Computed values

| Formula | Symmetry | System | measured | Method | Remark | Result |
|---|---|---|---|---|---|---|
| LaNiZn2 | Cmmm | - | - | MACE-MPA-0 (machine-learned potential) | without LO-TO splitting | top zone-centre optical mode 219 cm^-1 |
| MgHgIn4S8 | #216 | +1.5% biaxial strain parallel to (110) | - | DFT (PBEsol) | - | electron effective mass 0.09 m_e |
| Ge2SiN4 | #9 | +3% biaxial strain parallel to (100) | - | DFT (PBEsol) | - | direction-averaged in-plane stress σip (positive for tension) 11.77 GPa |
| ordered Hf0.5Zr0.5C | #166 | (0001) plane strained biaxially by +2%, remaining dimensions unchanged | - | DFT (PBEsol) | - | mean nearest-neighbor separation 2.345 Å; min. C–1NN distance 2.339 Å; distance from C to its farthest first-shell neighbor 2.361 Å |
| GeSi2O6 | #5 | uniaxial strain ε = -1.6% along [001] | - | DFT-LDA | - | electron effective mass 0.59 m_e |
| wurtzite GaN | #186 | uniaxial strain ε = -1% along [1-100] | unstrained GaN (hexagonal, P63mc): density = 6.07 g/cm³; unstrained GaN (wurtzite, P63mc): a = 3.188, c = 5.183 Å | DFT (PBE) | - | a-axis lattice constant 3.197 Å; c-axis lattice parameter 5.252 Å; crystal density 5.941 g/cm³; mean nearest-neighbor separation 1.960 Å; min. N–1NN distance 1.960 Å; distance from N to its farthest first-shell neighbor 1.975 Å |
| MnNi2Cu2 | #139 | - | - | DFT (PBEsol) | - | formation energy from the elements 0.13 eV atom⁻¹ |
| In5C3N | #186 | - | - | PBEsol+D3(BJ) | doubtful: it includes the strain energy of another functional's geometry | formation energy from the elements 0.76 eV atom⁻¹ |
| Ga2NP | P-4m2 | -3.6% uniaxial strain along [100] | - | PET-MAD-S 1.6 (machine-learned potential) | - | cell volume per atom 15.2 Å3/atom |
| WTiO4 | #65 | uniaxial strain ε = +1.6% along [010] | - | DFT (PBE) | - | average DOS within approximately ±0.2 eV of the Fermi level 0.630 states/eV per atom; energy difference ΔE with respect to the unstrained lattice 3.229 meV per atom; uniaxial stress σ (positive in tension) 5.678 GPa |
| Li2FeCoP2 | P-4m2 | +0.5% biaxial strain in the (001) plane | - | DFT (PBE) | - | calculated band gap Eg 0.00 eV |
| ZrTiO4 | I-4m2 | -3% biaxial strain in the (001) plane, other dimensions held | unstrained ZrTiO4 (alloy, Pbcn): band gap = 3.65 eV (diffuse reflectance at room temperature) | DFT (r2SCAN) | - | calculated lowest direct band-gap energy E_dir 3.190 eV |